Computed values

1. hexagonal tungsten disulfide (WS₂) (space group No. 194), nanosheet, 1 monolayer: rev-vdW-DF2 ionisation energy 5.91 eV [experimental value: WS2 (R3m): ionisation energy = 5.74 eV (film, 1 layer)]
2. CaZnF4 (space group Cmmm), (010) surface, 10.6 Å film: PBE0@PBE ionisation energy 9.99 eV
3. (110)-oriented zinc-blende aluminum nitride surface, d_slab = 4.6 Å: HSE06@PBE ionisation energy 6.04 eV [experimental value: AlN (P63mc): ionisation energy = 9.5 eV (air-exposed epitaxial film, unchanged after sputter and anneal, synchrotron ARUPS)]
4. Mg3Zn2CdTe6 (space group P31m), (10-10) surface, 13.4 Å film: GGA-PBEsol ionisation energy 5.58 eV
5. cubic rubidium fluoride (RbF) (space group No. 225), (001) surface, d_slab = 5.5 Å: GGA-PBE ionisation energy 5.57 eV
6. (112̄0)-oriented rhombohedral CdHgTe₂ surface (space group No. 160), d_slab = 7.1 Å: rSCAN ionisation energy 5.39 eV
7. wurtzite MgSe (space group P63mc), (10-10) surface, 11.0 Å film: PBE+D3(BJ) ionisation energy 6.23 eV
8. (112̄0)-oriented rhombohedral In₃Al₂As₅ surface (space group No. 160), d_slab = 8.4 Å: r²SCAN+rVV10 ionisation energy 5.37 eV
9. GaAlO3 (space group R3m), (11-20) surface, 6.2 Å film: TPSS ionisation energy 6.80 eV
10. (112̄0)-oriented trigonal GaAlN₂ surface (space group No. 156), d_slab = 7.9 Å: GGA-PBE ionisation energy 5.68 eV
11. hexagonal bismuth telluroiodide (BiTeI) (space group No. 186), nanosheet, 2-layer: PBE0@PBE (remark: doubtful) ionisation energy 5.79 eV
12. (112̄0)-oriented trigonal CdZnO₂ surface (space group No. 156), d_slab = 3.4 Å: PBEsol+D3(BJ) ionisation energy 5.93 eV
13. KAgSb2S4 (space group C2), (100) surface, 13.6 Å film: PBE+D4 ionisation energy 4.91 eV
14. monoclinic In₈Se₅S₃ (space group No. 8), nanosheet, 2-layer: PBE+D3(BJ) (remark: doubtful) ionisation energy 5.74 eV
15. (010)-oriented monoclinic BaSeS surface (space group No. 9), d_slab = 7.4 Å: PBE+D3 ionisation energy 3.78 eV
16. monoclinic MgZnI₄ (space group No. 10), nanosheet, 2-layer: DFT-LDA ionisation energy 6.42 eV